First-principles data

Crystal & Symmetry & Case & lab value & Method & Remark & Result \\
\hline
V$_{3}$Re intermetallic & Fm$\bar{3}$m & - & - & r2SCAN & - & formation energy per atom -0.31 eV atom⁻¹ \\
Li$_{2}$HgTl intermetallic & P4/mmm & (111)-oriented surface & - & r2SCAN+rVV10 & - & surface energy 0.74 J m-2 \\
scandium platinum silicide (ScPtSi$_{2}$) & Pnma & - & - & r2SCAN & - & magnetic moment per atom 0.00 μB per atom \\
In$_{4}$SbS$_{8}$ & F$\bar{4}$3m & - & - & r2SCAN & - & bulk modulus B 49 GPa \\
Al$_{2}$TeSe$_{4}$ & I4/m & - & - & r2SCAN+rVV10 & - & bulk modulus B 27 GPa \\
La$_{2}$ScAl$_{3}$ intermetallic & R$\bar{3}$m & - & - & Meep, on r2SCAN & - & contrast for dense lines and spaces on the mask 91.9 %; mask-induced best-focus difference between two pitches 14.6 nm \\
ordered Ga$_{0.75}$Al$_{0.25}$N & P3m1 & - & Ga0.75Al0.25N (alloy, P63mc): band gap 3.95 eV (film, 106 nm, 300 K, spectroscopic ellipsometry) & HSE06 & - & calculated electronic band gap 3.64 eV \\
Sr$_{2}$AlTaO$_{6}$ (strontium aluminum tantalate) & P4/mmm & - & - & r2SCAN0 & without LO-TO splitting & maximum zone-center phonon frequency (no LO-TO splitting) 811 1/cm \\
tantalum nickel germanide (TaNiGe) & Pnma & - & - & r2SCAN+rVV10 & - & formation energy per atom -0.47 eV atom⁻¹ \\
half-Heusler ErNiBi & - & - & - & r2SCAN+rVV10 & - & modulus of rigidity (G) 60 GPa; elastic modulus (E) 149 GPa \\
bismuth scandium oxide (BiScO$_{4}$) & I4$_{1}$md & - & - & DD-r2SCANH with spin-orbit coupling & - & calculated electronic band gap 1.86 eV \\
calcium gallium arsenide (Ca$_{3}$GaAs$_{3}$) & Pnma & - & - & r2SCAN & - & formation energy per atom -1.20 eV atom⁻¹ \\
Ba$_{2}$ZnIn$_{3}$ intermetallic & Cm & - & - & r2SCAN+rVV10 & - & modulus of rigidity (G) 24 GPa; elastic modulus (E) 58 GPa \\
TiW3N4 & Pm-3m & - & - & r2SCAN & - & magnetic moment per atom 0.00 μB per atom \\
La2ReO5 & I4/m & - & - & r2SCAN & - & ion-clamped dielectric constant (r²SCAN) 4.94 \\
ZnAlON & Pca2$_{1}$ & - & - & r2SCAN+rVV10 & - & formation energy per atom -1.73 eV atom⁻¹ \\
chalcopyrite BeSnAs$_{2}$ & - & - & - & HSE06 & - & calculated minimum direct band gap 1.51 eV; bandgap calculated with spin–orbit coupling (SOC) 1.19 eV \\
titanium tantalum boride (TiTa$_{3}$B$_{8}$) & P6/mmm & - & - & r2SCAN & - & degree of cancellation of the positive thermal expansivity contribution by negative-γ phonon modes at T = 300 K (r2SCAN meta-GGA) 0.00 %; α$_{V}$/3 at 300 K (r2SCAN, full QHA) 6.5 ppm/K \\
Zn$_{3}$TeSe$_{2}$ & Cc & - & - & HSE06 & - & formation energy per atom -0.78 eV atom⁻¹ \\
Cu2CdGeSeS3 & Cm & - & - & HSE06 & - & calculated electronic band gap 1.41 eV \\
Cu3Au-type TiIr$_{3}$ & - & - & - & r2SCAN & - & modulus of rigidity (G) 182 GPa; elastic modulus (E) 459 GPa \\
ordered Cd$_{0.8}$Zn$_{0.2}$S & R3m & - & - & r2SCAN & - & magnetic moment per atom 0.00 μB per atom \\
SrAg2GeS4 & I-42m & - & density 4.688 g/cm³ (tetragonal, calculated from X-ray cell) & HSE06 & - & calculated minimum direct band gap 1.99 eV; density ρ 4.60 g/cm^3; energy above the convex hull of competing phases -18 meV/atom \\
lanthanum copper chloride (La$_{3}$CuCl$_{3}$) & I4$_{1}$32 & - & - & HSE06 & - & calculated electronic band gap 0.00 eV \\